SmRh3Si2 (No. 191)
functional: r²SCAN
remark: metallic, and in good metals electrons carry most of the heat
bulk modulus divided by modulus of rigidity: 1.74
P-wave velocity VP: 6.13 km s⁻¹
S-wave velocity VS: 3.50 km s⁻¹
mean sound speed: 3.89 km s⁻¹
Debye characteristic temperature: 459 K
amorphous limit of the lattice thermal conductivity: 1.1 W/mK

Fe2Ni (No. 63)
functional: r²SCAN
remark: metallic, and in good metals electrons carry most of the heat
bulk modulus divided by modulus of rigidity: 2.79
P-wave velocity VP: 5.79 km s⁻¹
S-wave velocity VS: 2.85 km s⁻¹
mean sound speed: 3.20 km s⁻¹
Debye characteristic temperature: 421 K
amorphous limit of the lattice thermal conductivity: 1.2 W/mK
measured: Fe2Ni (alloy, Fm-3m): Debye temperature 372.7 K (from elastic constants, from ultrasonic elastic constants at 298 K)

luzonite-type In3GaAs4 (No. 215)
functional: r2SCAN+rVV10
bulk modulus divided by modulus of rigidity: 1.97
P-wave velocity VP: 4.36 km s⁻¹
S-wave velocity VS: 2.40 km s⁻¹
mean sound speed: 2.67 km s⁻¹
Debye characteristic temperature: 266 K
amorphous limit of the lattice thermal conductivity: 0.57 W/mK

Sc3Ni8In (No. 160)
functional: r²SCAN
remark: metallic, and in good metals electrons carry most of the heat
bulk modulus divided by modulus of rigidity: 2.39
P-wave velocity VP: 5.76 km s⁻¹
S-wave velocity VS: 2.98 km s⁻¹
mean sound speed: 3.34 km s⁻¹
Debye characteristic temperature: 419 K
amorphous limit of the lattice thermal conductivity: 1.2 W/mK

MnNiPd2 (No. 123)
functional: r²SCAN
remark: metallic, and in good metals electrons carry most of the heat
bulk modulus divided by modulus of rigidity: 2.28
P-wave velocity VP: 5.17 km s⁻¹
S-wave velocity VS: 2.72 km s⁻¹
mean sound speed: 3.04 km s⁻¹
Debye characteristic temperature: 378 K
amorphous limit of the lattice thermal conductivity: 1.0 W/mK

Y8RhZn2 (No. 12)
functional: r²SCAN
remark: metallic, and in good metals electrons carry most of the heat
bulk modulus divided by modulus of rigidity: 2.73
P-wave velocity VP: 3.86 km s⁻¹
S-wave velocity VS: 1.91 km s⁻¹
mean sound speed: 2.15 km s⁻¹
Debye characteristic temperature: 214 K
amorphous limit of the lattice thermal conductivity: 0.48 W/mK

VO(S2O7)(SO4) (No. 2)
functional: r2SCAN+rVV10
bulk modulus divided by modulus of rigidity: 1.26
P-wave velocity VP: 4.04 km s⁻¹
S-wave velocity VS: 2.51 km s⁻¹
mean sound speed: 2.77 km s⁻¹
Debye characteristic temperature: 354 K
amorphous limit of the lattice thermal conductivity: 0.93 W/mK

BeTe (No. 216)
functional: r²SCAN
bulk modulus divided by modulus of rigidity: 1.39
P-wave velocity VP: 4.82 km s⁻¹
S-wave velocity VS: 2.92 km s⁻¹
mean sound speed: 3.23 km s⁻¹
Debye characteristic temperature: 340 K
amorphous limit of the lattice thermal conductivity: 0.74 W/mK

K2LaAcO4 (No. 10)
functional: r²SCAN
bulk modulus divided by modulus of rigidity: 1.87
P-wave velocity VP: 4.57 km s⁻¹
S-wave velocity VS: 2.55 km s⁻¹
mean sound speed: 2.84 km s⁻¹
Debye characteristic temperature: 315 K
amorphous limit of the lattice thermal conductivity: 0.75 W/mK

FeRuRh2 (No. 123)
functional: r²SCAN
remark: metallic, and in good metals electrons carry most of the heat
bulk modulus divided by modulus of rigidity: 1.77
P-wave velocity VP: 6.31 km s⁻¹
S-wave velocity VS: 3.58 km s⁻¹
mean sound speed: 3.98 km s⁻¹
Debye characteristic temperature: 500 K
amorphous limit of the lattice thermal conductivity: 1.3 W/mK

ScMg15 (No. 187)
functional: r²SCAN
remark: metallic, and in good metals electrons carry most of the heat
bulk modulus divided by modulus of rigidity: 1.79
P-wave velocity VP: 6.19 km s⁻¹
S-wave velocity VS: 3.51 km s⁻¹
mean sound speed: 3.90 km s⁻¹
Debye characteristic temperature: 410 K
amorphous limit of the lattice thermal conductivity: 0.92 W/mK

CaZrTi2O7 (No. 5)
functional: r²SCAN
bulk modulus divided by modulus of rigidity: 3.27
P-wave velocity VP: 6.87 km s⁻¹
S-wave velocity VS: 3.20 km s⁻¹
mean sound speed: 3.61 km s⁻¹
Debye characteristic temperature: 445 K
amorphous limit of the lattice thermal conductivity: 1.3 W/mK

NiCu5Zn2 (P4/mmm)
functional: r²SCAN
remark: metallic, and in good metals electrons carry most of the heat
bulk modulus divided by modulus of rigidity: 2.96
P-wave velocity VP: 5.03 km s⁻¹
S-wave velocity VS: 2.43 km s⁻¹
mean sound speed: 2.73 km s⁻¹
Debye characteristic temperature: 358 K
amorphous limit of the lattice thermal conductivity: 1.1 W/mK

Ba4MgGe2N6 (No. 70)
functional: r²SCAN
bulk modulus divided by modulus of rigidity: 2.68
P-wave velocity VP: 4.49 km s⁻¹
S-wave velocity VS: 2.24 km s⁻¹
mean sound speed: 2.52 km s⁻¹
Debye characteristic temperature: 283 K
amorphous limit of the lattice thermal conductivity: 0.71 W/mK

PbBrCl (Pnma)
functional: r2SCAN+rVV10
bulk modulus divided by modulus of rigidity: 2.25
P-wave velocity VP: 2.93 km s⁻¹
S-wave velocity VS: 1.55 km s⁻¹
mean sound speed: 1.73 km s⁻¹
Debye characteristic temperature: 172 K
amorphous limit of the lattice thermal conductivity: 0.37 W/mK

Hf5TiN5 (No. 12)
functional: r²SCAN
remark: metallic, and in good metals electrons carry most of the heat
bulk modulus divided by modulus of rigidity: 1.78
P-wave velocity VP: 5.89 km s⁻¹
S-wave velocity VS: 3.34 km s⁻¹
mean sound speed: 3.71 km s⁻¹
Debye characteristic temperature: 480 K
amorphous limit of the lattice thermal conductivity: 1.3 W/mK

YMg5In6 (No. 71)
functional: r²SCAN
remark: metallic, and in good metals electrons carry most of the heat
bulk modulus divided by modulus of rigidity: 2.27
P-wave velocity VP: 3.86 km s⁻¹
S-wave velocity VS: 2.03 km s⁻¹
mean sound speed: 2.27 km s⁻¹
Debye characteristic temperature: 237 K
amorphous limit of the lattice thermal conductivity: 0.54 W/mK

Sc2CF2 (No. 166)
functional: r2SCAN+rVV10
bulk modulus divided by modulus of rigidity: 1.56
P-wave velocity VP: 5.75 km s⁻¹
S-wave velocity VS: 3.38 km s⁻¹
mean sound speed: 3.74 km s⁻¹
Debye characteristic temperature: 474 K
amorphous limit of the lattice thermal conductivity: 1.3 W/mK

Rh4Pt2Sn2B (No. 139)
functional: r²SCAN
remark: metallic, and in good metals electrons carry most of the heat
bulk modulus divided by modulus of rigidity: 3.11
P-wave velocity VP: 4.85 km s⁻¹
S-wave velocity VS: 2.30 km s⁻¹
mean sound speed: 2.59 km s⁻¹
Debye characteristic temperature: 314 K
amorphous limit of the lattice thermal conductivity: 0.88 W/mK

Y2TiAl3 (R-3m)
functional: r²SCAN
remark: metallic, and in good metals electrons carry most of the heat
bulk modulus divided by modulus of rigidity: 1.30
P-wave velocity VP: 6.41 km s⁻¹
S-wave velocity VS: 3.95 km s⁻¹
mean sound speed: 4.36 km s⁻¹
Debye characteristic temperature: 471 K
amorphous limit of the lattice thermal conductivity: 1.0 W/mK

C2H9GeNO (No. 62)
functional: r2SCAN+rVV10
bulk modulus divided by modulus of rigidity: 1.74
P-wave velocity VP: 2.93 km s⁻¹
S-wave velocity VS: 1.67 km s⁻¹
mean sound speed: 1.86 km s⁻¹
Debye characteristic temperature: 263 K
amorphous limit of the lattice thermal conductivity: 0.79 W/mK

Ti2Rh9Ir (No. 123)
functional: r²SCAN
remark: metallic, and in good metals electrons carry most of the heat
bulk modulus divided by modulus of rigidity: 1.75
P-wave velocity VP: 6.25 km s⁻¹
S-wave velocity VS: 3.56 km s⁻¹
mean sound speed: 3.96 km s⁻¹
Debye characteristic temperature: 489 K
amorphous limit of the lattice thermal conductivity: 1.3 W/mK

SrNiSi (No. 198)
functional: r²SCAN
remark: metallic, and in good metals electrons carry most of the heat
bulk modulus divided by modulus of rigidity: 2.17
P-wave velocity VP: 5.11 km s⁻¹
S-wave velocity VS: 2.73 km s⁻¹
mean sound speed: 3.05 km s⁻¹
Debye characteristic temperature: 330 K
amorphous limit of the lattice thermal conductivity: 0.78 W/mK

Hf3Co2RhAl3 (No. 189)
functional: r²SCAN
remark: metallic, and in good metals electrons carry most of the heat
bulk modulus divided by modulus of rigidity: 2.23
P-wave velocity VP: 5.01 km s⁻¹
S-wave velocity VS: 2.65 km s⁻¹
mean sound speed: 2.97 km s⁻¹
Debye characteristic temperature: 351 K
amorphous limit of the lattice thermal conductivity: 0.91 W/mK

YAgZnF6 (No. 163)
functional: r²SCAN
bulk modulus divided by modulus of rigidity: 3.64
P-wave velocity VP: 3.78 km s⁻¹
S-wave velocity VS: 1.70 km s⁻¹
mean sound speed: 1.91 km s⁻¹
Debye characteristic temperature: 231 K
amorphous limit of the lattice thermal conductivity: 0.66 W/mK

C9H6FeO8 (P-1)
functional: r2SCAN+rVV10
bulk modulus divided by modulus of rigidity: 2.04
P-wave velocity VP: 3.32 km s⁻¹
S-wave velocity VS: 1.81 km s⁻¹
mean sound speed: 2.02 km s⁻¹
Debye characteristic temperature: 268 K
amorphous limit of the lattice thermal conductivity: 0.77 W/mK

albertiniite (FeSO3·3H2O)
functional: r2SCAN+U+rVV10
bulk modulus divided by modulus of rigidity: 2.09
P-wave velocity VP: 5.05 km s⁻¹
S-wave velocity VS: 2.73 km s⁻¹
mean sound speed: 3.05 km s⁻¹
Debye characteristic temperature: 437 K
amorphous limit of the lattice thermal conductivity: 1.4 W/mK

ScZr2Ni2 (No. 127)
functional: r²SCAN
remark: metallic, and in good metals electrons carry most of the heat
bulk modulus divided by modulus of rigidity: 3.41
P-wave velocity VP: 5.10 km s⁻¹
S-wave velocity VS: 2.34 km s⁻¹
mean sound speed: 2.64 km s⁻¹
Debye characteristic temperature: 301 K
amorphous limit of the lattice thermal conductivity: 0.80 W/mK

Zr3Co8Cu (No. 160)
functional: r²SCAN
remark: metallic, and in good metals electrons carry most of the heat
bulk modulus divided by modulus of rigidity: 4.29
P-wave velocity VP: 5.06 km s⁻¹
S-wave velocity VS: 2.13 km s⁻¹
mean sound speed: 2.41 km s⁻¹
Debye characteristic temperature: 303 K
amorphous limit of the lattice thermal conductivity: 0.92 W/mK

Sr2Ag7In (P-4m2)
functional: r²SCAN
remark: metallic, and in good metals electrons carry most of the heat
bulk modulus divided by modulus of rigidity: 4.86
P-wave velocity VP: 3.13 km s⁻¹
S-wave velocity VS: 1.26 km s⁻¹
mean sound speed: 1.42 km s⁻¹
Debye characteristic temperature: 148 K
amorphous limit of the lattice thermal conductivity: 0.38 W/mK

La6Sb3P2Te (No. 12)
functional: r2SCAN+rVV10
remark: metallic, and in good metals electrons carry most of the heat
bulk modulus divided by modulus of rigidity: 1.72
P-wave velocity VP: 4.37 km s⁻¹
S-wave velocity VS: 2.50 km s⁻¹
mean sound speed: 2.78 km s⁻¹
Debye characteristic temperature: 261 K
amorphous limit of the lattice thermal conductivity: 0.52 W/mK

La2PdO5 (I4/m)
functional: r²SCAN
remark: metallic, and in good metals electrons carry most of the heat
bulk modulus divided by modulus of rigidity: 2.39
P-wave velocity VP: 5.58 km s⁻¹
S-wave velocity VS: 2.89 km s⁻¹
mean sound speed: 3.24 km s⁻¹
Debye characteristic temperature: 390 K
amorphous limit of the lattice thermal conductivity: 1.0 W/mK